DFT results

Crystal, Symmetry, Case, Theory, Remark, Result, measured
WMoGe2Si2, "P4mm, #99", -, optB86b-vdW, -, N(E) within ~0.4 eV of E_F 0.191 states/eV per atom, -
Hf2Zr2Si3GeO16, P-4m2, -, PBEsol, -, density 5.982 g/cm³; mean nearest-neighbor separation 1.735 Å; length of lattice vector a 6.614 Å; c lattice constant 6.043 Å; mean Si–neighbor distance (4 nearest neighbors) 1.636 Å; mean Ge–neighbor distance (4 nearest neighbors) 1.736 Å, -
AuAgI2(11-20), "R3m, #160", t_film = 6.8 Å, PBE, "doubtful: the cells may differ in a second way, such as a distortion that only some of them made, so their differences needn't come from the stated change", ionization potential (IP) 5.6 eV, -
germanium monosulfide (GeS), "R3m, #160", "substitutional carbon on the germanium site, -3% biaxial strain in the (0001) plane, 1/16 doping", PET-OMat-S (machine-learned potential), -, ΔE_sub 3.4 eV, -
YPd2Sb2, "P4/nmm, #129", -, PBEsol, -, N(E) within ~0.2 eV of E_F 0.513 states/eV per atom, -
CoSbO4, "Imma, #74", -, vdW-DF, -, mean atomic volume 13 Å³ per atom, -
Ru2Rh, C2/c, "(001) surface, 8.5 Å film", LDA, -, surface energy γ 3.0 J/m^2, -
Ga4SeS5, "P1, #1", -, PBE, -, harmonic average of the effective mass of holes over crystal directions 0.563 m_0; alloy formation enthalpy from the Cc parent compounds Ga2Se3 and Ga2S3 3.775 meV atom⁻¹, -
delta-titanium dihydride(110), -, t_film = 13.9 Å, WC, -, calculated E_g 0.0 eV, "bulk TiH2 (Fm-3m): band gap 0 eV (metallic, no gap)"
TiO2, I4/m, "Hf substituting for Ti, 1 in 12", revPBE, doubtful: it includes the strain energy of another functional's geometry, ΔE_sub -0.9 eV, -
PbSnSeTe(11-20), "R3m, #160", t_film = 4.4 Å, HSE06@PBE, -, electron affinity (EA) 3.3 eV, -
GaPN2O, "Cm, #8", -, GW (G0W0@PBE), -, calculated E_g 5.9 eV, -
MnCu2(0001), "P-3m1, #164", t_film = 12.5 Å, r2SCAN, doubtful: it includes the strain energy of another functional's geometry, surface energy γ 1.8 J/m^2, -
Cu3Al, "Pmmm, #47", "neutral missing aluminum atom, 32-atom simulation cell", r2SCAN, -, average outward movement of the atoms coordinating the defect site -0.040 Å; largest host-atom relaxation distance 0.075 Å, -
half-Heusler ZrCoSb(110), -, t_film = 8.6 Å, PBE, -, ionization potential (IP) 4.0 eV, -
W3Mo2, Fmmm, "(010) surface, 9.0 Å film", PBEsol, -, WF 4.5 eV, -
Nb2AsP, "Imm2, #44", -, SevenNet-0 (machine-learned potential), -, enthalpy of formation -0.8 eV per atom, -
YNi2Si2, "I4/mmm, #139", "substitutional aluminum on the silicon site, 1 out of 10", MS2, -, N(E) within ~0.4 eV of E_F 0.607 states/eV per atom, -
Cd5Hg2SeTe6, Imm2, "P substituting for Te (site 1 of 3), 1 in 12", PBE, -, ΔE_sub 1.4 eV, -
rock-salt ScS, Fm-3m, "(110) surface, 7.3 Å film", PBEsol, -, N(E) within ~0.2 eV of E_F 0.552 states/eV per atom, -
SiGe, I-4m2, "(100) surface, 7.8 Å film, hydrogen-capped", PBEsol, -, ionization potential (IP) 4.5 eV, -
magnesium germanium nitride (MgGeN2), "R3m, #160", -, PET-MAD-S 1.6 (machine-learned potential), -, B_0 137 GPa, -
W3MoSi8, "Cmmm, #65", -, PET-OMAD-S (machine-learned potential), -, B_0 212 GPa, -
Mg2Cd2Se3Te, P3m1, "(11-20) surface, 11.0 Å film", PBE, -, calculated minimum direct band gap 1.716 eV, -
Sn2CGe, "P-4m2, #115", "neutral tin on the germanium site, 32 atoms per supercell, pure elements as reference", PBEsol, doubtful: it includes the strain energy of another functional's geometry, defect formation enthalpy ΔH_f 0.7 eV, -
rhodium metal (Rh), "P63/mmc, #194", -, PBEsol, -, N(E) within ~0.4 eV of E_F 1.435 states/eV per atom, -
Mg2Cd2HgSe5, C2, -, r2SCAN, -, enthalpy of formation -0.9 eV per atom, -
Nb3W2Mo(11-20), "P3m1, #156", t_film = 9.1 Å, LDA, -, N(E) within ~0.2 eV of E_F 0.886 states/eV per atom, -
Cd3HgSe4, "R3m, #160", "neutral missing selenium atom (site 1 of 4), 32 atoms per supercell, pure elements as reference", PBEsol, -, defect formation enthalpy ΔH_f 2.8 eV, -
PtCdPb(100), "P4/nmm, #129", t_film = 9.5 Å, PBE, -, mean nearest-neighbor separation 2.769 Å; slab thickness d between the centres of the outermost atoms 7.782 Å; closest atom–atom distance 2.680 Å, -
Mo4TeSe7, -, sheet, PBE, doubtful, electron affinity (EA) 4.0 eV, -
In2GaP3, P3m1, -, r2SCAN, -, length of lattice vector a 4.068 Å; c lattice constant 9.999 Å, -